DFT results

| compound | space group | system | method | remark | result | measured |
|---|---|---|---|---|---|---|
| Ga1 Ni6 Si1 | P4/mmm, tetragonal | - | DFT-r2SCAN | - | formation energy -0.36 eV/atom | - |
| Ca1 O5 V3 | P2₁/m, monoclinic | - | r2SCAN+U | - | largest atomic moment 2.00 μB; magnetisation 0.00 T; lead of parallel spins over the best other order -109 meV per magnetic atom | - |
| (010) Ge5 Pt3 Sm2 surface | Ibam, orthorhombic | - | DFT-r2SCAN | - | surface energy 1.05 J/m2 | - |
| Cl2 Ge1 I1 Rb1 | Cm, monoclinic | - | r2SCAN+rVV10 | - | density 3.41 g/cm³; energy above competing phases 37 meV/atom; cohesive energy 3.10 eV/atom | - |
| LiVHP3O10 | Pca21 | - | r2SCAN+U+rVV10 | - | volume 12.7 Å³/atom | - |
| RbCuTe | P4/nmm | - | DFT-HSE06 | - | computed least direct gap 1.58 eV; computed band gap with spin-orbit coupling 1.33 eV | - |
| (100) Al1 Mn2 Si1 surface | I4/mmm, tetragonal | - | DFT-r2SCAN | - | surface energy 1.48 J/m2 | - |
| Rb2 S3 Si1 | C2/m, monoclinic | - | DFT-r2SCAN | - | shear modulus 8 GPa; Young's modulus 21 GPa | - |
| alpha-tellurium dioxide | - | - | DFT-r2SCAN | - | density 5.86 g/cm³; energy above competing phases -63 meV/atom; cohesive energy 3.71 eV/atom | density = 5.9 g/cm³ (paratellurite, single crystal, 293 K), cohesive energy = 241.8 kcal/mol |
| Co1 Mn8 | I4/mmm, tetragonal | - | PBEsol+DMFT at 600 K with a fixed double counting | - | magnetic ions' share of the states at the poorer edge of the gap by DMFT, taken as 0 if there is no gap or a wide band sets it 0.00 % | - |
| tetragonal magnesium cobalt hydride | - | - | DFT-HSE06 | - | computed band gap 1.32 eV | band gap = 2.0 eV (empty Mg p-states to valence band edge, X-ray absorption and emission) |
| S7 Se1 | P1, triclinic | - | r2SCAN+rVV10 | - | net magnetic moment 0.00 μB/atom | - |
| Cu1 Nb2 Si2 | Immm, orthorhombic | - | r2SCAN+rVV10 | - | density 7.04 g/cm³; energy above competing phases 25 meV/atom; cohesive energy 6.03 eV/atom; states at Fermi level 0.42 per eV per atom | - |
| B1 Fe4 Lu1 | P6/mmm, hexagonal | - | PBEsol+DMFT at 600 K with a fixed double counting, paramagnetic | - | paramagnet's gap by DMFT 0.0 eV; mass enhancement by DMFT 3.02; electronic heat capacity coefficient γ by DMFT, per formula unit 141.4 mJ/(mol K²); largest instantaneous local moment along one axis by DMFT 2.28 μB; paramagnet's largest lasting local moment along one axis by DMFT 1.61 μB | - |
| Ti2CrRh | P4/mmm | - | DFT-r2SCAN | the magnetic order is undecided | net magnetic moment 0.21 μB/atom | - |
| O1 Ti3 Zn2 | P4₁32, cubic | - | DFT-r2SCAN | - | bulk modulus 150 GPa | - |
| ScPd2Si2 | I4/mmm | - | DFT-r2SCAN | - | formation energy -0.84 eV/atom | - |
| rock salt germanium telluride | - | - | r2SCAN+rVV10 | - | shear modulus 48 GPa; Young's modulus 111 GPa | GeTe (R3m): shear modulus = 20 GPa (resonant ultrasound spectroscopy at room temperature), Young's modulus = 50.9 GPa (resonant ultrasound spectroscopy at room temperature) |
| Mo1 O7 Te2 | P2₁/c, monoclinic | - | DFT-r2SCAN | - | formation energy -1.47 eV/atom | - |
| O4 Si1 V2 | Fd3̄m, cubic | - | DFT-HSE06 | - | net magnetic moment 0.00 μB/atom | - |
| V2RuPt | Cmmm | - | DFT-PBEsol | - | density 12.24 g/cm³; energy above competing phases 14 meV/atom; states at Fermi level 0.65 per eV per atom | - |
| Rh1 Sn2 | I4/mcm, tetragonal | - | DFT-r2SCAN | - | net magnetic moment 0.00 μB/atom | - |
| Ga4 Ge1 O7 | Pmn2₁, orthorhombic | - | DFT-r2SCAN | - | density 4.46 g/cm³; energy above competing phases 142 meV/atom; cohesive energy 4.75 eV/atom | - |
| Ga1 O3 Si1 | P1, triclinic | - | AFQMC on cohesion (against r2SCAN) | - | correction by AFQMC to the cohesive energy 0.01 eV per atom | - |
| Sr2NiZn | R3m | (0001) surface, no spin | r2SCAN+rVV10 | - | surface energy 0.38 J/m2 | - |
| La2 Mg1 O4 | Cmce, orthorhombic | - | DFT-HSE06 | - | computed band gap 4.85 eV | - |
| Pt₂S₃ (platinum sesquisulfide) | R3̄m, rhombohedral | - | rev-vdW-DF2 | - | formation energy -0.37 eV/atom | - |
| (111̄) In1 S1 Te1 surface | P2₁/c, monoclinic | - | r2SCAN+rVV10 | - | surface energy 0.36 J/m2 | - |
| TiPN3 | C2/c | - | DFT-r2SCAN | - | formation energy -1.02 eV/atom | - |
| Sc3Fe7B2 | R-3m | (10-14) surface | DFT-r2SCAN | - | surface energy 2.42 J/m2 | - |
| In2 S2 Te1 | Cc, monoclinic | - | r2SCAN+rVV10 | - | volume 29.1 Å³/atom | - |
| Sc5 Si1 Te5 | C2/m, monoclinic | - | r2SCAN+rVV10 | - | bulk modulus 60 GPa | - |